Computed values

Nb₄Ir (I4/m, No. 87) was studied in HISS, where its softest optical mode frequency at q = 0 (negative if unstable) equals 115.7 cm⁻¹.

Ru2Ni (I4/mmm) (on the lattice of Ru2Pt) was studied in PBEsol, where its phonon-limited basal-plane resistivity at 300 K equals 11.54 uOhm cm, its e-ph resistivity at 300 K (I ∥ c) equals 18.38 uOhm cm, its total EPC strength λ equals 0.455 and its electronic mean free path at T = 300 K equals 4.638 nm.

Pd₃Si₂ (R3̄m, No. 166) (+2.4% (0001) biaxial strain) was studied in MS2, where its near-Fermi-level density of states (DOS, window half-width ≈ 0.2 eV) equals 0.495 states/eV per atom.

Within TM, ScCu2Zn (Fm-3m) is found to have a near-Fermi-level density of states (DOS, window half-width ≈ 0.2 eV) of 0.588 states/eV per atom and a ⟨vF⟩ of 4.980 10⁵ m/s.

Within PBEsol, TiMnIrSn (F4̄3m, No. 216) (remark: doubtful: the gap is so narrow that the bands may be inverted) is found to have an average electron effective mass of 0.68 m0.

Within PBEsol+SOC, Ta₂MnFeRu₄ (I4/mmm, No. 139) (remark: doubtful: the cell and its end members may not have kept one structure) is found to have an energy relative to the composition-weighted average of TaMnRu₂ and TaFeRu₂ in their P4/mmm forms of 23.37 meV per atom.

Within MN12-SX, BeZn₂Se₂Te (P3m1, No. 156) is found to have a calculated Eg^dir of 2.283 eV.

ordered Zr₀.₅Ti₀.₅Se₂ (P1̄, No. 2) was studied in HISS (remark: doubtful: the cell and its end members may not have kept one structure), where its energy relative to the composition-weighted average of ZrSe₂ and TiSe₂ in their P21/m forms equals 27.29 meV per atom.

LaAuMgSb₂ (P3m1, No. 156) was studied in r²SCAN, where its mass density equals 6.676 g/cc, its average nearest-neighbour interatomic distance equals 2.877 Å, its a-axis length equals 4.662 Å, its length of lattice vector c equals 7.976 Å and its mean bond length between the Mg site and its 4 nearest neighbours equals 2.882 Å.

Within LDA, Ag₂PSe₄ (I4̄2m, No. 121) is found to have a near-Fermi-level density of states (DOS, window half-width ≈ 0.2 eV) of 0.568 states/eV per atom.

Within PBEsol, VWMoSi₆ (Fmm2, No. 42) is found to have an E_form of -0.53 eV/atom.

CsCl₃ (R3̄m, No. 166) (in the CsBr₃ lattice) was studied in r²SCAN, where its average nearest-neighbour interatomic distance equals 2.681 Å and its average distance from the Cl site to its first coordination shell equals 2.319 Å.

YAuC₂ (Amm2, No. 38) was studied in SCAN, where its calculated Eg equals 0.00 eV.

BaSb₂B₂O₇ (R32, No. 155) was studied in r²SCAN (remark: without LO-TO splitting), where its highest Γ-point phonon frequency equals 1010 cm⁻¹.

Fe2SnPb (Imm2) was studied in PBEsol, where its bulk elastic modulus equals 93 GPa.

Within TASK, La₃CuGe₃ (Imm2, No. 44) (-3% (001) biaxial strain) is found to have a near-Fermi-level density of states (DOS, window half-width ≈ 0.2 eV) of 0.669 states/eV per atom.

Within PET-OMAD-S (machine-learned potential), YScAlN3 (P3m1) (+1.6% uniaxial strain along [1-100]) is found to have a total energy per atom referenced to zero strain of 2.359 meV per atom and a uniaxial tensile stress (negative in compression) of 4.113 GPa.

Within r²SCAN, Ga₃In₂As₄Sb (Imm2, No. 44) is found to have a softest optical mode frequency at q = 0 (negative if unstable) of 39.36 cm⁻¹.

Sn₄N₄At₃Br (Fmm2, No. 42) was studied in r2SCAN+D3(BJ), where its softest optical mode frequency at q = 0 (negative if unstable) equals 32.57 cm⁻¹.

In₂GaAsPSb (Cm, No. 8) was studied in PBEsol, where its softest optical mode frequency at q = 0 (negative if unstable) equals 45.57 cm⁻¹.

ZnTe (F4̄3m, No. 216) (+1.5% shear, axes [001] and [110]) was studied in Stillinger-Weber (force field), where its total energy per atom referenced to zero strain equals 0.455 meV per atom and its τ equals 0.338 GPa.

TiW (Fd-3m) was studied in r²SCAN (remark: without LO-TO splitting), where its highest Γ-point phonon frequency equals 249 cm⁻¹.

ordered AlP₀.₅As₀.₅ (P3m1, No. 156) was studied in PET-OMat-S (machine-learned potential), where its volume equals 22.2 A^3/atom.

Within PBEsol, Ba2SrSb2 (P-3m1) (remark: doubtful: the gap is so narrow that the bands may be inverted) is found to have a mh* (harmonic average over directions) of 0.198 m0.

In experiments on BiSBr (Pnma), the volume is 26.00 Å³/atom (diffraction). BiSBr (P2₁/m, No. 11) was studied in SCAN+rVV10, where its volume equals 30.1 A^3/atom.

Cu₂CoIrS₄ (Pm, No. 6) was studied in r²SCAN, where its average distance from Co to its 6 nearest neighbors equals 2.286 Å.

Within PBEsol, SnHg₃SeTe₃ (R3m, No. 160) is found to have a volume of 26.8 A^3/atom.

In₆P₂As₃Sb (P3m1, No. 156) was studied in PBEsol, where its C44 equals 21.31 GPa, its Poisson's ratio (Hill) equals 0.303, its empirically estimated Vickers hardness equals 3.810 GPa, its longitudinal wave velocity of the polycrystalline aggregate equals 4.073 km s⁻¹, its transverse elastic wave velocity in the polycrystal equals 2.166 km s⁻¹ and its Debye temperature from elastic constants equals 236.6 K.

SnMoS₄ (Pm, No. 6) was studied in rVV10, where its volume equals 21.5 A^3/atom.

Ti₄Pt (R3̄m, No. 166) was studied in PET-MAD-S 1.6 (machine-learned potential), where its bulk elastic modulus equals 123 GPa.

RbNa₂As (Fm3̄m, No. 225) was studied in HSE06, where its E_form equals -0.38 eV/atom.

VMoIrAu (Pmmm, No. 47) was studied in PBEsol, where its bulk elastic modulus equals 275 GPa.